First-principles data

Calculations on orthorhombic SiGeO4 [C222_1] with GGA-PBEsol yield a density of 3.126 g/cm³, a mean distance to the nearest neighbour of 1.648 Å, a lattice constant a of 7.065 Å, a lattice constant b of 7.070 Å, a lattice constant c of 7.007 Å and a mean distance from Si to its 4 nearest neighbours of 1.629 Å. With GGA-PBEsol, we obtain for monoclinic B2PN [Cm] a density of 3.243 g/cm³, a mean distance to the nearest neighbour of 1.682 Å, a lattice constant a of 5.000 Å, a lattice constant b of 8.608 Å, a lattice constant c of 4.754 Å and a β of the conventional cell of 90.12 °. Calculations on monoclinic Bi3Pd6SbSe4 [Cm] with GGA-PBE yield a density of 9.033 g/cm³, a mean distance to the nearest neighbour of 2.583 Å, a lattice constant a of 11.99 Å, a lattice constant b of 8.521 Å, a lattice constant c of 8.477 Å and a β of the conventional cell of 133.7 °. Calculations on monoclinic In3AlAg4Te8 [C2] with r²SCAN yield a density of 5.701 g/cm³, a mean distance to the nearest neighbour of 2.748 Å, a lattice constant a of 9.169 Å, a lattice constant b of 12.64 Å, a lattice constant c of 9.167 Å and a β of the conventional cell of 90.01 °. Calculations on Zn4CdS4Se [Cm] with r²SCAN yield a density of 4.544 g/cm³, a mean distance to the nearest neighbour of 2.362 Å, a lattice constant a of 20.36 Å, a lattice constant b of 3.905 Å, a lattice constant c of 5.551 Å and a β of the conventional cell of 105.7 °. With DFT-LDA, we obtain for monoclinic Au2Ni3Fe3 [P2/m] a density of 12.59 g/cm³, a mean distance to the nearest neighbour of 2.534 Å, a lattice constant a of 4.389 Å, a lattice constant b of 2.682 Å, a lattice constant c of 8.484 Å and a β of the conventional cell of 103.1 °. With PBE+D3(BJ), we obtain for monoclinic Te5Se [C2] a density of 6.447 g/cm³, a mean distance to the nearest neighbour of 2.806 Å, a lattice constant a of 13.75 Å, a lattice constant b of 4.304 Å, a lattice constant c of 7.361 Å and a β of the conventional cell of 122.0 °. Calculations on orthorhombic InAlBPAs2 [C222_1] with GGA-PBE yield a density of 4.418 g/cm³, a mean distance to the nearest neighbour of 2.311 Å, a lattice constant a of 5.420 Å, a lattice constant b of 17.04 Å, a lattice constant c of 5.426 Å and a mean distance from In to its 4 nearest neighbours of 2.554 Å. With GGA-PBEsol, we obtain for tetragonal WBa2TeO8 [I-4] a density of 5.973 g/cm³, a mean distance to the nearest neighbour of 1.967 Å, a lattice constant a of 5.645 Å, a lattice constant c of 12.46 Å and a mean distance from W to its 4 nearest neighbours of 1.798 Å. Calculations on hexagonal Co3Ti3SiGe2 [P-6] with GGA-PBEsol yield a density of 6.959 g/cm³, a mean distance to the nearest neighbour of 2.400 Å, a lattice constant a of 6.040 Å, a lattice constant c of 3.729 Å, a mean distance from Ge to its 9 nearest neighbours of 2.494 Å and a mean distance from Si to its 9 nearest neighbours of 2.472 Å. Calculations on ZnCdMn4S8 [F-43m] with GGA-PBE yield a density of 4.413 g/cm³, a mean distance to the nearest neighbour of 2.352 Å, a lattice constant a of 9.947 Å, a mean distance from Zn to its 4 nearest neighbours of 2.367 Å and a mean distance from Cd to its 4 nearest neighbours of 2.464 Å. With GGA-PBE, we obtain for trigonal Zn2MgCd3S4Se2 [P3m1] a density of 4.351 g/cm³, a mean distance to the nearest neighbour of 2.474 Å, a lattice constant a of 4.115 Å, a lattice constant c of 20.26 Å, a mean distance from Zn to its 4 nearest neighbours of 2.457 Å and a mean distance from Mg to its 4 nearest neighbours of 2.565 Å. Calculations on hexagonal Ni5Gd [P6/mmm] with GGA-PBEsol yield a density of 9.513 g/cm³, a mean distance to the nearest neighbour of 2.462 Å, a lattice constant a of 4.824 Å, a lattice constant c of 3.904 Å and a mean distance from Ni to its 6 nearest neighbours of 2.401 Å. Experiment gives Ni5Gd (P6/mmm) a density of 9.07 g/cm³ (CaCu5 type, X-ray density from lattice constants) and a = 4.906, c = 3.968 Å (CaCu5 type). With GGA-PBEsol, we obtain for monoclinic Ag2K2SiGeO6 [C2] a density of 4.620 g/cm³, a mean distance to the nearest neighbour of 1.932 Å, a lattice constant a of 6.151 Å, a lattice constant b of 11.13 Å, a lattice constant c of 5.187 Å and a β of the conventional cell of 96.65 °. With r²SCAN, we obtain for orthorhombic Ru2NbScSi2 [Pmn2_1] a density of 7.170 g/cm³, a mean distance to the nearest neighbour of 2.526 Å, a lattice constant a of 4.013 Å, a lattice constant b of 6.335 Å, a lattice constant c of 7.218 Å and a mean distance from Nb to its 16 nearest neighbours of 3.020 Å. With DFT-LDA, we obtain for orthorhombic AgCuMg [Imma] a density of 6.905 g/cm³, a mean distance to the nearest neighbour of 2.631 Å, a lattice constant a of 4.890 Å, a lattice constant b of 5.397 Å, a lattice constant c of 7.134 Å and a mean distance from Cu to its 6 nearest neighbours of 2.514 Å. Calculations on cubic TeSe3 [Im-3m] with GGA-PBEsol yield a density of 6.318 g/cm³, a mean distance to the nearest neighbour of 2.882 Å, a mean distance from Te to its 6 nearest neighbours of 2.882 Å and a mean distance from Se to its 6 nearest neighbours of 2.882 Å. Calculations on monoclinic Al2Sc2YN5 [C2/m] with GGA-PBEsol yield a density of 4.624 g/cm³, a mean distance to the nearest neighbour of 2.072 Å, a lattice constant a of 9.656 Å, a lattice constant b of 4.517 Å, a lattice constant c of 6.826 Å and a β of the conventional cell of 133.1 °. With GGA-PBE, we obtain for orthorhombic Nb4Ta4C7P [Imm2] a density of 10.30 g/cm³, a mean distance to the nearest neighbour of 2.271 Å, a lattice constant a of 5.863 Å, a lattice constant b of 6.203 Å, a lattice constant c of 10.73 Å and a mean distance from P to its 6 nearest neighbours of 2.427 Å. Calculations on trigonal Zn4S3O [P3m1] with GGA-PBEsol yield a density of 4.498 g/cm³, a mean distance to the nearest neighbour of 2.182 Å, a lattice constant a of 3.660 Å, a lattice constant c of 11.89 Å, a mean distance from O to its 4 nearest neighbours of 2.110 Å and a mean distance from S to its 4 nearest neighbours of 2.286 Å. Calculations on CdMg2ZnSe4 [P-42m] with GGA-PBE yield a density of 4.211 g/cm³, a mean distance to the nearest neighbour of 2.549 Å, a lattice constant a of 5.994 Å, a lattice constant c of 5.951 Å, a mean distance from Zn to its 4 nearest neighbours of 2.506 Å and a mean distance from Mg to its 4 nearest neighbours of 2.592 Å. With GGA-PBEsol, we obtain for alpha-quartz GeO2 [P3_221] a density of 4.252 g/cm³, a lattice constant a of 4.987 Å and a lattice constant c of 5.691 Å. When it is measured, the density is 4.25 g/cm³ (hexagonal, 298 K) and a = 4.984, c = 5.648 Å (α-quartz type). Calculations on tetragonal Zn2TeS [P-4m2] with GGA-PBEsol yield a density of 5.162 g/cm³, a mean distance to the nearest neighbour of 2.428 Å, a mean distance from Te to its 4 nearest neighbours of 2.584 Å and a mean distance from S to its 4 nearest neighbours of 2.376 Å. Calculations on cation-ordered wurtzite WZn3N4 with r²SCAN yield a density of 7.392 g/cm³, a mean distance to the nearest neighbour of 1.932 Å, a lattice constant a of 6.524 Å, a lattice constant b of 5.646 Å, a lattice constant c of 5.318 Å and a mean distance from W to its 4 nearest neighbours of 1.878 Å. Measurements on WZn3N4 (Pmn21) find a = 6.56, b = 5.681, c = 5.324 Å (synchrotron powder XRD, on the paper's own axes).